Simulation summary

## AlZr6Sn (space group P-6m2)
HSE results
theoretical band gap: 0.00 eV

## Ca3Sb2S4Te2 (space group R-3m), +1.5% biaxial strain in the (0001) plane
r2SCAN+D3(BJ) results
theoretical band gap: 1.16 eV

## Rh2CuTi3 (space group Cmmm), on the lattice of Rh2CuAl3
r2SCAN+rVV10 results
theoretical band gap: 0.00 eV

## ZrPd3Au2 (space group Cmmm), (001)-plane biaxial strain: +1%
GGA-PBEsol results
theoretical band gap: 0.00 eV

## TiSHBr (space group R3m)
rSCAN results
theoretical band gap: 1.33 eV

## silver aluminium oxide (AgAlO2) (space group Pna21)
SCAN0 results
theoretical band gap: 3.37 eV
measured: band gap = 2.95 eV (powder)

## SnHfSiGeO7 (space group P1), uniaxially strained by -3.6% along [001]
sX-LDA results
theoretical band gap: 3.78 eV

## InAl3TeSe3 (space group Cm)
DD-r2SCANH results
theoretical band gap: 2.12 eV